Simulation summary

When Ga2V2Y (I4/mmm, no. 139) is calculated with DFT (r2SCAN), the cell volume per atom is 17.5 Å³ per atom.

We ran hybrid DFT (HSE06) on Hg2CuBS4 (I-4, no. 82) (+0.75% uniaxial deformation along [100]) and found that its theoretical smallest valence-to-conduction band gap at the same k-point is 1.294 eV, its ΔE vs. the undeformed cell is 0.214 meV atom⁻¹ and its uniaxial stress (tension positive) is 0.472 GPa.

When BaVPO6 (P312) (on the lattice of BaVAsO6) is calculated with MS1, the theoretical band gap is 1.67 eV.

We ran HISS on CV2 (P-3m1, no. 164) (+2.4% uniaxial deformation along [11-20]) (remark: doubtful: the cells may differ in a second way, such as a distortion that only some of them made, so their differences needn't come from the stated change) and found that its electronic density of states near the Fermi level (within about 0.2 eV) is 0.233 states/eV per atom, its mean carrier speed at the Fermi energy is 5.650 10⁵ m/s, its ΔE vs. the undeformed cell is -9.719 meV atom⁻¹ and its uniaxial stress (tension positive) is 1.594 GPa.

We ran optPBE-vdW on IrTaHf2 (P4/mmm, no. 123) (in the unit cell of Hf2TaNi) and found that its electronic density of states near the Fermi level (within about 0.2 eV) is 0.919 states/eV per atom and its mean carrier speed at the Fermi energy is 3.577 10⁵ m/s.

When AlZnY4 (P4/mmm, no. 123) is calculated with PET-OMat-S (machine-learned potential), the elastic stiffness constant C44 is 40.18 GPa, the VRH Poisson's ratio is 0.273, the vL (polycrystal) is 4.235 km/s, the isotropic aggregate VS is 2.366 km/s and the Debye temperature ΘD from the average sound velocity is 262.5 K.

When In4PdSb (C2/m, no. 12) is calculated with hybrid DFT (HSE06), the theoretical band gap is 0.00 eV.

When NbF2Cl2 (P2/c, no. 13) (at a pressure of 4.5 GPa) is calculated with PBEsol+DMFT, the theoretical band gap is 0.37 eV.

When AlTlP2 (I-42d) is calculated with r2SCAN+SOC, the cell volume per atom is 23.5 Å³ per atom.

We ran DFT (r2SCAN) on cubic perovskite BaNbO3 (Pm-3m) and found that its lattice constant a is 4.099 Å, its D_calc is 6.707 g/cm^3, its mean nearest-neighbour distance is 2.219 Å and its mean interatomic distance between niobium and its 6 nearest neighbouring atoms is 2.050 Å. Experiment gives it a = 4.039 Å (diffraction).

We ran DFT (LDA) on AgIrSc2 (Fm-3m, no. 225) and found that its cell volume per atom is 17.0 Å³ per atom.

When Ti2ZrAl5 (I4/mmm) is calculated with DFT-PBEsol, the electronic density of states near the Fermi level (within about 0.2 eV) is 0.525 states/eV per atom, the Voigt–Reuss–Hill shear modulus is 83.93 GPa, the isotropic Young's modulus in the Voigt–Reuss–Hill (VRH) scheme is 202.3 GPa, the elastic stiffness constant C11 is 199.1 GPa, the elastic stiffness constant C12 is 80.71 GPa and the elastic stiffness constant C13 is 64.91 GPa.

When Zn5Y (P6/mmm, no. 191) is calculated with TM, the formation energy per atom is -0.32 eV/atom.

We ran DFT-PBEsol on SnZrSi2O7 (C2) (remark: without LO-TO splitting) and found that its ω_max(Γ) is 996 cm^-1.

We ran PET-OMat-S (machine-learned potential) on Ge2Si5C (Pmm2, no. 25) (remark: without LO-TO splitting) and found that its ω_max(Γ) is 697 cm^-1.

We ran DD-PBE0 on KPN2 (Fd-3m) and found that its theoretical smallest valence-to-conduction band gap at the same k-point is 4.657 eV.